Simulation summary

* In₄SbAs₂P (space group P4̄2m): PBEsol calculated band-gap energy 0.00 eV
* MgCdSe₂ (space group P3m1): HSE06@PBE calculated band-gap energy 2.11 eV
* Pb2Si4C5Ge (space group Cm): r2SCAN calculated band-gap energy 0.00 eV
* ZrTiSi₂ (space group Pmn2₁), (110) surface plane, 9.7 Å thick film: PBE calculated band-gap energy 0.00 eV
* Cd₂SeTe (space group R3m), (112̄0) surface plane, 6.7 Å thick film: HSE06@PBE calculated band-gap energy 2.14 eV
* Cd3ZnO4 (space group Pmmm): PBE calculated band-gap energy 0.00 eV; vs experiment: Cd3ZnO4 (alloy, Fm-3m): optical gap 2.8 eV
* ZrTiO₄ (space group I4̄m2), (100) surface plane, 3.9 Å thick film: HSE06 calculated band-gap energy 5.35 eV; vs experiment: bulk ZrTiO4 (alloy, Pbcn): band gap 3.65 eV (diffuse reflectance at room temperature)
* In₂Al₅AsP₆ (space group Cm): LDA calculated band-gap energy 1.42 eV
* CrVO4-type InPO₄: LDA calculated band-gap energy 2.46 eV; vs experiment: band gap 4.5 eV (orthorhombic)
* V₂MoRu (space group Fm3̄m), (110) surface plane, 4.2 Å thick film: r2SCAN calculated band-gap energy 0.00 eV
* KScO₂ (space group R3̄m): PBEsol calculated band-gap energy 3.62 eV
* tetradymite-type Sb₂SeTe₂ (space group R3̄m), free-standing 2D crystal, 1-layer: HSE06 calculated band-gap energy 1.01 eV; vs experiment: bulk Sb2SeTe2 (R-3m): band gap 0.34 eV (296 K, optical transmission)
* W₂Mo₃S₃Se₇ (space group Cm), free-standing 2D crystal, 1-layer: r2SCAN calculated band-gap energy 1.66 eV
* WMoS₂Se₂ (space group Pm), free-standing 2D crystal, 1-layer: HSE06@PBE calculated band-gap energy 2.20 eV; vs experiment: WMoS2Se2 (alloy, P63/mmc): optical gap 1.74 eV (nanostructure, UV-Vis absorbance)
* Rb3NaF4 (space group Pm-3m): SCAN calculated band-gap energy 5.70 eV
* MgCd₂ZnTe₄ (space group Cm), (010) surface plane, 6.9 Å thick film: PW91 calculated band-gap energy 1.74 eV
* Fe₃CoPdNi (space group Amm2): r2SCAN calculated band-gap energy 0.00 eV
* GaS (space group R-3m): HSE06@PBE calculated band-gap energy 2.32 eV; vs experiment: GaS (3-layer polytype, R-3m): band gap 2.55 eV (film, room-temperature photoluminescence)
* Na₂Ag₃Cl₅ (space group C2/m), (010) surface plane, 5.9 Å thick film: r2SCAN calculated band-gap energy 2.57 eV
* BaSrZrTiO₆ (space group Pmm2): PBEsol calculated band-gap energy 2.39 eV
* HfZr₂S₂Se₂Te₂ (space group C2): vdW-DF-cx (remark: doubtful: the gap is so narrow that the bands may be crossed or inverted) calculated band-gap energy 0.13 eV
* Al2PAs (space group Pmc21): PBEsol calculated band-gap energy 1.56 eV
* α-GeSe, free-standing 2D crystal, 3-layer: r²SCAN+rVV10 calculated band-gap energy 1.08 eV; vs experiment: GeSe (Pnma): band gap 1.26 eV (nanostructure, 4 layers, diffuse reflectance)
* Sc₄AlInN₆ (space group C2/m), (010) surface plane, 9.4 Å thick film: r2SCAN calculated band-gap energy 1.34 eV
* SnGeO₄ (space group Cmmm): HSE06+D3(BJ) calculated band-gap energy 2.84 eV
* LaSi₂TaO₈ (space group I4̄m2), (100) surface plane, 10.3 Å thick film: PBEsol calculated band-gap energy 3.08 eV
* rock salt MgO: optB88-vdW calculated band-gap energy 4.89 eV; vs experiment: band gap 7.8 eV (magnesia)
* ilmenite NiTiO₃ (space group R3̄): HSE06 (remark: not the ground state) calculated band-gap energy 3.71 eV
* NaFeAs (space group P4/nmm), (100) surface plane, 5.9 Å thick film: PBE (remark: doubtful) calculated band-gap energy 0.00 eV
* Li2Zn2AsP (space group P-4m2): PBE calculated band-gap energy 0.97 eV
* Mg₃Ag₅ (space group C222): PBE calculated band-gap energy 0.00 eV
* MoGeSi (space group Cmmm), (100) surface plane, 4.6 Å thick film: PBE calculated band-gap energy 0.00 eV